At the the learned potential PET-MAD, at its own relaxed structure and not DFT's level, CsCuAcTe3 (C2/m) shows a MLIP-relaxed volume of 37.14 Å³ per atom, a MLFF-predicted E_form after MLFF relaxation of -1.146 eV atom⁻¹ and a ML-potential decomposition energy (negative if stable, all structures relaxed with the same potential) of 58 meV per atom. At the the learned potential PET-OMATPES, at its own relaxed structure and not DFT's level, CaMnSiTe4 (I-4) shows a MLIP-relaxed volume of 32.14 Å³ per atom, a MLFF-predicted E_form after MLFF relaxation of -0.722 eV atom⁻¹ and a ML-potential decomposition energy (negative if stable, all structures relaxed with the same potential) of 70 meV per atom. According to the learned potential PET-OMATPES, at its own relaxed structure and not DFT's, CoBeB (Pnma) has a MLIP-relaxed volume of 7.44 Å³ per atom, a MLFF-predicted E_form after MLFF relaxation of -0.253 eV atom⁻¹ and a ML-potential decomposition energy (negative if stable, all structures relaxed with the same potential) of 20 meV per atom. At the the learned potential PET-OMATPES, at its own relaxed structure and not DFT's level, LaNi2NbO6 (P6_3/m) shows a MLIP-relaxed volume of 13.31 Å³ per atom, a MLFF-predicted E_form after MLFF relaxation of -2.345 eV atom⁻¹ and a ML-potential decomposition energy (negative if stable, all structures relaxed with the same potential) of 83 meV per atom. At the the learned potential PET-MAD, at its own relaxed structure and not DFT's level, Sc2Ta2B5C (Cmcm) shows a MLIP-relaxed volume of 10.52 Å³ per atom, a MLFF-predicted E_form after MLFF relaxation of -0.834 eV atom⁻¹ and a ML-potential decomposition energy (negative if stable, all structures relaxed with the same potential) of 80 meV per atom. At the the learned potential PET-OMATPES, at its own relaxed structure and not DFT's level, NaEuGaF6 (P3) shows a MLIP-relaxed volume of 12.36 Å³ per atom, a MLFF-predicted E_form after MLFF relaxation of -3.333 eV atom⁻¹ and a ML-potential decomposition energy (negative if stable, all structures relaxed with the same potential) of 20 meV per atom. At the the learned potential PET-OMATPES, at its own relaxed structure and not DFT's level, ThMn2C (P4/nmm) shows a MLIP-relaxed volume of 17.08 Å³ per atom, a MLFF-predicted E_form after MLFF relaxation of -0.214 eV atom⁻¹ and a ML-potential decomposition energy (negative if stable, all structures relaxed with the same potential) of 75 meV per atom. At the the learned potential PET-MAD, at its own relaxed structure and not DFT's level, CaO7H12 (P1) shows a MLIP-relaxed volume of 8.78 Å³ per atom, a MLFF-predicted E_form after MLFF relaxation of -1.261 eV atom⁻¹ and a ML-potential decomposition energy (negative if stable, all structures relaxed with the same potential) of 29 meV per atom. According to the learned potential PET-MAD, at its own relaxed structure and not DFT's, LaCu2SbO6 (P-1) has a MLIP-relaxed volume of 13.52 Å³ per atom, a MLFF-predicted E_form after MLFF relaxation of -1.685 eV atom⁻¹ and a ML-potential decomposition energy (negative if stable, all structures relaxed with the same potential) of 140 meV per atom. According to the learned potential PET-OMat, at its own relaxed structure and not DFT's, LiErMg3O5 (Cm) has a MLIP-relaxed volume of 10.59 Å³ per atom, a MLFF-predicted E_form after MLFF relaxation of -2.751 eV atom⁻¹ and a ML-potential decomposition energy (negative if stable, all structures relaxed with the same potential) of 65 meV per atom. At the the learned potential PET-OMATPES, at its own relaxed structure and not DFT's level, YFeN2 (Pnma) shows a MLIP-relaxed volume of 11.47 Å³ per atom, a MLFF-predicted E_form after MLFF relaxation of -0.953 eV atom⁻¹ and a ML-potential decomposition energy (negative if stable, all structures relaxed with the same potential) of 40 meV per atom. At the the learned potential PET-OMATPES, at its own relaxed structure and not DFT's level, Fe2PO4Cl (I4_1/amd) shows a MLIP-relaxed volume of 13.01 Å³ per atom, a MLFF-predicted E_form after MLFF relaxation of -1.707 eV atom⁻¹ and a ML-potential decomposition energy (negative if stable, all structures relaxed with the same potential) of 106 meV per atom. Experimentally, Fe2PO4Cl (C2/c) has a volume of 13.54 Å³/atom (diffraction). At the the learned potential PET-MAD, at its own relaxed structure and not DFT's level, CuThPaO5 (R3m) shows a MLIP-relaxed volume of 16.10 Å³ per atom, a MLFF-predicted E_form after MLFF relaxation of -3.154 eV atom⁻¹ and a ML-potential decomposition energy (negative if stable, all structures relaxed with the same potential) of 192 meV per atom. According to the learned potential PET-MAD, at its own relaxed structure and not DFT's, Na3CuBe2As3 (P-62m) has a MLIP-relaxed volume of 19.34 Å³ per atom, a MLFF-predicted E_form after MLFF relaxation of -0.418 eV atom⁻¹ and a ML-potential decomposition energy (negative if stable, all structures relaxed with the same potential) of 60 meV per atom. According to the learned potential PET-MAD, at its own relaxed structure and not DFT's, La3SbO4Br (R3m) has a MLIP-relaxed volume of 21.29 Å³ per atom, a MLFF-predicted E_form after MLFF relaxation of -3.100 eV atom⁻¹ and a ML-potential decomposition energy (negative if stable, all structures relaxed with the same potential) of 53 meV per atom. According to the learned potential PET-OMATPES, at its own relaxed structure and not DFT's, Ba4CoO5 (P4/nmm) has a MLIP-relaxed volume of 18.76 Å³ per atom, a MLFF-predicted E_form after MLFF relaxation of -2.488 eV atom⁻¹ and a ML-potential decomposition energy (negative if stable, all structures relaxed with the same potential) of 36 meV per atom. At the the learned potential PET-OMATPES, at its own relaxed structure and not DFT's level, SrMn3O6 (R3) shows a MLIP-relaxed volume of 12.97 Å³ per atom, a MLFF-predicted E_form after MLFF relaxation of -2.300 eV atom⁻¹ and a ML-potential decomposition energy (negative if stable, all structures relaxed with the same potential) of 75 meV per atom. According to the learned potential PET-MAD, at its own relaxed structure and not DFT's, Hf6Ir7Be8Si8 (Fm-3m) has a MLIP-relaxed volume of 13.62 Å³ per atom, a MLFF-predicted E_form after MLFF relaxation of -0.723 eV atom⁻¹ and a ML-potential decomposition energy (negative if stable, all structures relaxed with the same potential) of 117 meV per atom. At the the learned potential PET-OMATPES, at its own relaxed structure and not DFT's level, FeNbO4 (I-4m2) shows a MLIP-relaxed volume of 12.54 Å³ per atom, a MLFF-predicted E_form after MLFF relaxation of -2.190 eV atom⁻¹ and a ML-potential decomposition energy (negative if stable, all structures relaxed with the same potential) of 113 meV per atom. In experiments on FeNbO4 (P2/c), the volume is 10.82 Å³/atom (diffraction). At the the learned potential PET-OMATPES, at its own relaxed structure and not DFT's level, LiFe3Se3 (Pmmn) shows a MLIP-relaxed volume of 19.35 Å³ per atom, a MLFF-predicted E_form after MLFF relaxation of -0.473 eV atom⁻¹ and a ML-potential decomposition energy (negative if stable, all structures relaxed with the same potential) of 19 meV per atom. At the the learned potential PET-OMATPES, at its own relaxed structure and not DFT's level, CoBe2 (P6_3/mmc) shows a MLIP-relaxed volume of 8.26 Å³ per atom, a MLFF-predicted E_form after MLFF relaxation of -0.221 eV atom⁻¹ and a ML-potential decomposition energy (negative if stable, all structures relaxed with the same potential) of 25 meV per atom. According to the learned potential PET-OMATPES, at its own relaxed structure and not DFT's, CuMn4InO8 (I-4m2) has a MLIP-relaxed volume of 11.30 Å³ per atom, a MLFF-predicted E_form after MLFF relaxation of -1.848 eV atom⁻¹ and a ML-potential decomposition energy (negative if stable, all structures relaxed with the same potential) of 47 meV per atom. At the the learned potential PET-MAD, at its own relaxed structure and not DFT's level, AlSb2Se3 (P-3m1) shows a MLIP-relaxed volume of 28.53 Å³ per atom, a MLFF-predicted E_form after MLFF relaxation of -0.476 eV atom⁻¹ and a ML-potential decomposition energy (negative if stable, all structures relaxed with the same potential) of 74 meV per atom. At the the learned potential PET-OMATPES, at its own relaxed structure and not DFT's level, Li2MnFeO4 (P-421m) shows a MLIP-relaxed volume of 9.03 Å³ per atom, a MLFF-predicted E_form after MLFF relaxation of -1.964 eV atom⁻¹ and a ML-potential decomposition energy (negative if stable, all structures relaxed with the same potential) of 86 meV per atom.